DFT results

potassium vanadium selenide (KVSe2) (R3m, rhombohedral) | PET-OMat-S (machine-learned potential) | elastic constant C44 24.62 GPa | Poisson's ratio (Hill average) 0.344 | longitudinal speed of sound in a polycrystal 3.804 km/s | transverse speed of sound in a polycrystal 1.854 km/s | elastic Debye temperature 214.7 K
Fe3NiB2 (Fmm2), +1% biaxial strain in the (001) plane | LDA | longest distance from Fe to its first shell of neighbours 2.637 Å | strain normal to the (001) plane -1.006 %
Mg3Zn2O5 (R-3m) | GGA-PBEsol | computed band gap 2.40 eV
niobium tin sulfide (NbSnS2) (P63/mmc, hexagonal), at 1.5 GPa | r²SCAN | lattice constant a 3.318 Å | lattice constant c 17.32 Å | density 5.545 g/cm³ | mean distance to the nearest neighbour 2.544 Å | shortest distance from Nb to its first shell of neighbours 2.468 Å | longest distance from Nb to its first shell of neighbours 2.468 Å [expt.: NbSnS2 (P63/mmc) at ambient pressure: density 5.51 g/cm³ (X-ray density, X-ray powder diffraction); NbSnS2 (hexagonal, Sn-intercalated NbS2, P63/mmc) at ambient pressure: a = 3.324, c = 17.37 Å]
Hf2TiSiO8 (I-4m2, tetragonal), +2.4% [110] uniaxial strain | GW (G0W0@PBE) | computed smallest direct gap 6.133 eV
Hf3GeO8 (P-4m2, tetragonal), cell parameters taken from Hf3ZrO8 | HSE06@PBE | computed band gap 2.11 eV
GaBNP (P-6m2) | MACE-MPA-0 (machine-learned potential) (remark: doubtful: it includes the strain energy of another functional's geometry) | formation energy -0.13 eV per atom
Ti-V compound TiV (Pmmn, orthorhombic) | GGA-PBEsol | formation energy 0.15 eV per atom
LiIr (P-6m2), +2.25% shear strain between [0001] and [11-20] | GGA-PBEsol (remark: doubtful) | mean Fermi velocity 4.998 10⁵ m/s
cadmium zinc sulfide (CdZn3S4) (Pm, monoclinic), (100) in-plane biaxial strain of -1.6% | GGA-PBEsol | static dielectric constant 8.9
Hf2ZrC3 (P21/m) | GGA-PBEsol | volume 12.4 Å³ per atom
AuFeOTe (Cmme, orthorhombic), (001) in-plane biaxial strain of -1.5% | GGA-PBE | lattice constant a 5.498 Å | lattice constant b 5.584 Å | lattice constant c 9.851 Å | density 8.705 g/cm³ | mean distance to the nearest neighbour 2.411 Å | shortest distance from Te to its first shell of neighbours 2.890 Å
TiSiO4 (P2), +4.5% shear strain between [100] and [001] | GGA-PBEsol (remark: doubtful) | hole mass (harmonic mean over directions) 2.553 m_e
rock-salt calcium monotelluride (Fm-3m, cubic) | LDA | shear modulus (Hill average) 27.26 GPa | Young's modulus (Hill average) 67.89 GPa | elastic constant C11 104.7 GPa | elastic constant C12 14.24 GPa | elastic constant C44 19.18 GPa
β-stannous selenide (Cmcm, orthorhombic), -1% [100] uniaxial strain | rev-vdW-DF2 (remark: doubtful: the k-points may have missed a band edge, or a crossing of bands) | computed smallest direct gap 0.523 eV [expt.: unstrained SnSe (orthorhombic (GeS-type, Pnma)): smallest direct gap 1.07 eV (single crystal, 20 K, photoreflectance)]
SnGeSi2O8 (C2, monoclinic) | SevenNet-0 (machine-learned potential) | shear modulus (Hill average) 23.85 GPa | Young's modulus (Hill average) 49.24 GPa | Poisson's ratio (Hill average) 0.032 | longitudinal speed of sound in a polycrystal 3.937 km/s | transverse speed of sound in a polycrystal 2.737 km/s | elastic Debye temperature 349.2 K